Simulation summary

Ta1 Te3 (space group #11) by r2SCAN+rVV10 → average volume per atom 28.3 Å³ per atom
B6 Sc2 Ta1 (space group #191) by DFT-r2SCAN → average volume per atom 9.6 Å³ per atom
Br5 Ca1 In1 Tl2 (space group #36) by r2SCAN+rVV10 → average volume per atom 34.9 Å³ per atom
Ga3 N3 Nb4 V2 (space group #15) by DFT-r2SCAN → average volume per atom 13.3 Å³ per atom
La7Fe2Zn (space group P4/mbm) by DFT-r2SCAN → average volume per atom 30.6 Å³ per atom
C14H20CoSi2 (space group P21) by r2SCAN+rVV10 → average volume per atom 9.4 Å³ per atom
Y4PtCu3 (space group Pmm2) by DFT-r2SCAN → average volume per atom 21.7 Å³ per atom
Ca1 F6 Rh1 Tl1 (space group #74) by DFT-r2SCAN → average volume per atom 18.0 Å³ per atom
Hg1 I4 In1 Rb1 (space group #12) by r2SCAN+rVV10 → average volume per atom 45.3 Å³ per atom
P2 Sc3 Se1 (space group #164) by DFT-r2SCAN → average volume per atom 19.3 Å³ per atom
Co1 Fe3 (space group #2) by DFT-r2SCAN → average volume per atom 11.5 Å³ per atom
Ga1 Ni4 Pu2 Si3 (space group #115) by DFT-r2SCAN → average volume per atom 15.2 Å³ per atom
Co1 Hf4 N2 (space group #63) by DFT-r2SCAN → average volume per atom 14.4 Å³ per atom
Ge1 Se1 Y2 (space group #141) by r2SCAN+rVV10 → average volume per atom 24.6 Å³ per atom
C2H7B7ClIP2 (space group #14) by r2SCAN+rVV10 → average volume per atom 13.0 Å³ per atom [measured: volume 13.39 Å³/atom (150 K, diffraction)]
Bi2 Cr1 Se6 Tl3 (space group #12) by r2SCAN+rVV10 → average volume per atom 27.3 Å³ per atom